DFT results

Crystal  Space group  System  Functional  Atomic volume [Å³/atom]  observed
BiO₆Sr₂Ta  Amm2, #38  at 3 GPa  PBEsol  16  -
Ga₂RuSc₄Zn  R-3m, #166  -  PBEsol  17  -
wurtzite AlP  P63mc  -  PBE+D3(BJ)  20  -
HfO₈Ti₂W  Cm, #8  +3% uniaxial strain along [010]  r2SCAN  13  -
S₈Sn₃Zr  R-3m, #166  -  PBE  24  -
Ta  Im-3m  +0.5% biaxial strain in the (001) plane  PBEsol  18  unstrained Ta (Im-3m): volume 18.06 Å³/atom (diffraction)
cubic SrSnO3  Pm-3m  -  PBEsol  13  SrSnO3 (Pnma): volume 13.13 Å³/atom (diffraction)
S₃SeTeZn₅  Imm2, #44  -  Stillinger-Weber (force field)  22  -
Ge₂WZr  P-6m2, #187  -  PET-OMat-S (machine-learned potential)  19  -
Ag₉AuIn₂  Cmmm, #65  +2.4% biaxial strain in the (001) plane  PET-OMAD-S (machine-learned potential)  18  -
O2-lithium cobaltate  -  -  LDA+U  8  LiCoO2 (R-3m): volume 8.06 Å³/atom (diffraction)
NaO₆Si₂Y  P4/mmm, #123  at 4 GPa  PBEsol  9  -
BiSn  Pm-3m, #221  -  r2SCAN  29  -
GdGe₂Y  Amm2, #38  +0.5% biaxial strain in the (100) plane  PET-OMat-S (machine-learned potential)  24  -
WS2  P42/mnm  -  PBEsol  18  WS2 (R3m): volume 17.74 Å³/atom (diffraction)
CoO₂PSr  P4/mmm, #123  -  PBEsol  14  -
CdHg₂Te₃  C2, #5  -  r2SCAN  33  -
O₄TiW  Pmmm, #47  +1.5% biaxial strain in the (100) plane  r2SCAN  11  -
MoS₂Se₂W  R3m, #160  at 2 GPa  PBE+D3(BJ)  18  -
elemental cadmium  Im-3m, #229  -  vdW-DF-cx  22  Cd (P63/mmc): volume 21.59 Å³/atom (diffraction)
AgAuCl₃Cs  Ama2, #40  -  MACE-MPA-0 (machine-learned potential)  36  -
Se₄SnZr  Imma, #74  +1% biaxial strain in the (100) plane  PBE  28  -
MgO₃Zn₂  P6₃mc, #186  +1.6% uniaxial strain along [1-100]  rigid-ion Morse (force field)  12  -
In2SbAs  Pmm2  -  PET-OMAD-S+D3(BJ) (machine-learned potential)  30  -
As₂Ga₃N  P3m1, #156  -  PET-OMAD-S (machine-learned potential)  19  -
LuIn2GaO6  P-6m2  -  rVV10  13  -
Ge₂Si₂Ti₃Zr  Pm, #6  at 16 GPa  r2SCAN  15  -
hexagonal dipotassium hexafluoromanganate  -  -  PBE+U  16  -
Hf₂N₄NbTi  R3m, #160  -  PET-OMAD-S (machine-learned potential)  11  -
hexagonal-diamond germanium  -  -  LDA  22  Ge (Fd-3m): volume 22.63 Å³/atom (298 K, diffraction)
body-centered cubic molybdenum  -  -  TPSS  16  volume 15.59 Å³/atom (diffraction)
Cu₆FeGeS₈  F-43m, #216  at 10 GPa  PET-OMat-S (machine-learned potential)  16  -